DFT results

Compound & Space group & System & experimental value & Functional & Remark & Result \\
\hline
delafossite CuRhO2 & R-3m & - & volume 11.71 Å³/atom (diffraction) & DFT (r2SCAN) & - & atomic volume 11.8 Å³/atom \\
LaCu2 & P6/mmm & at 7.5 GPa & - & DFT (PBEsol) & - & (V − V0)/V0 -8.325 % \\
rock-salt scandium monoantimonide & - & -1% biaxial strain in the (110) plane & unstrained ScSb (Fm-3m): volume 25.14 Å³/atom (diffraction) & DFT (PBE) & - & atomic volume 25.1 Å³/atom \\
InGa2AlAs4 & P-4m2 & - & - & DFT (PBEsol) & - & crystallographic density Dx 5.010 g/cm³; mean NN distance 2.482 Å; unit-cell edge length a 4.081 Å; cell length c 11.56 Å; average As-site bond length (4 nearest neighbors) 2.502 Å \\
CaCrS4 & I41/amd & - & - & DFT (PBEsol) & - & atomic volume 23.7 Å³/atom \\
HfZrC2 & P4/mmm & - & - & DFT (r2SCAN) & - & electronic density of states near the Fermi level (within about 0.2 eV) 0.120 states/eV per atom; polarization-averaged intraband plasma energy 3.297 eV; in-plane Drude plasma frequency 3.266 eV; c-axis Drude plasma frequency 3.359 eV; orientation-averaged ρλ product 31.68 10⁻¹⁶ Ω m²; resistivity–mean free path product in the basal plane 32.95 10⁻¹⁶ Ω m² \\
Cd2ZnTe3 & I-4m2 & - & - & Stillinger-Weber (force field) & - & atomic volume 32.0 Å³/atom \\
TiCrC2 & R-3m & - & - & PET-OMat-S (machine-learned potential) & - & C44 185.9 GPa; Poisson's ratio (Voigt–Reuss–Hill average) 0.210; aggregate compressional wave velocity VP 9.053 km/s; transverse wave speed cT in a polycrystalline solid 5.482 km/s; Debye temperature ΘD from the average sound velocity 858.0 K \\
lanthanum oxyselenide & P-3m1 & +2.25% uniaxial strain along [0001] & unstrained La2O2Se (P-3m1): volume 20.44 Å³/atom (diffraction) & PET-MAD-S 1.6 (machine-learned potential) & - & atomic volume 20.8 Å³/atom \\
antifluorite dilithium selenide & - & +1.5% biaxial strain in the (001) plane & - & DFT-LDA & - & me* 0.37 m₀ \\
parascandolaite (potassium magnesium trifluoride) & - & +0.8% biaxial strain in the (001) plane & - & DFT-LDA & - & theoretical bandgap energy 6.84 eV \\
TiTaRu2 & P4/mmm & - & - & DFT (PBEsol) & - & C13 221.9 GPa; C33 319.3 GPa; C44 93.65 GPa; polarization-averaged intraband plasma energy 4.750 eV; in-plane Drude plasma frequency 4.670 eV; c-axis Drude plasma frequency 4.904 eV \\
TlYS2 & R-3m & - & - & DFT (PBEsol) & - & bulk modulus K 52 GPa \\
KRh2P2 & I4/mmm & - & - & DFT (PBEsol) & without LO-TO splitting & ω_max(Γ) 391 cm⁻¹ \\
InAuPtSn & P3m1 & - & - & DFT (r2SCAN) & - & frequency of the lowest Γ-point optical mode (negative values denote imaginary frequencies) 68.19 cm⁻¹ \\
NbTa3 & P4/mmm & - & - & vdW-DF2 & - & atomic volume 19.1 Å³/atom \\
SnW3O8 & Immm & - & - & DFT (PBEsol) & - & crystallographic density Dx 9.572 g/cm³; mean NN distance 1.998 Å; unit-cell edge length a 5.907 Å; length of lattice vector b 6.742 Å; cell length c 6.955 Å; average bond length from Sn to its 6 closest atoms 2.107 Å \\
rock-salt potassium bromide & Fm-3m & - & bulk modulus 14.8 GPa (rocksalt, 293 K) & DFT (PBEsol) & - & bulk modulus K 16 GPa \\
VNbCN & Pmm2 & - & - & DFT (PBE) & - & atomic volume 10.2 Å³/atom \\
delafossite YCuO2 & R-3m & - & - & PBE+U & - & theoretical lowest direct band-gap energy E_dir 3.101 eV \\
ScGaN2 & R-3m & - & - & DFT-LDA & - & hole effective mass (harmonic mean over directions) 0.651 m₀ \\
rock-salt BaS & Fm-3m & +0.75% biaxial strain in the (111) plane & unstrained BaS (NaCl type, Fm-3m): band gap 3.81 eV (single crystal, 2 K, indirect, X conduction band to Gamma valence band) & PBE0 & - & theoretical bandgap energy 3.94 eV \\
LiMg7 & P-6m2 & - & - & PET-OMAD-S (machine-learned potential) & - & transverse wave speed cT in a polycrystalline solid 3.393 km/s; Debye temperature ΘD from the average sound velocity 400.9 K \\
cadmium carbodiimide & R-3m & at 20 GPa & CdCN2 (R-3m) at ambient pressure: volume 13.10 Å³/atom (diffraction) & PET-MAD-S 1.6 (machine-learned potential) & - & atomic volume 11.2 Å³/atom \\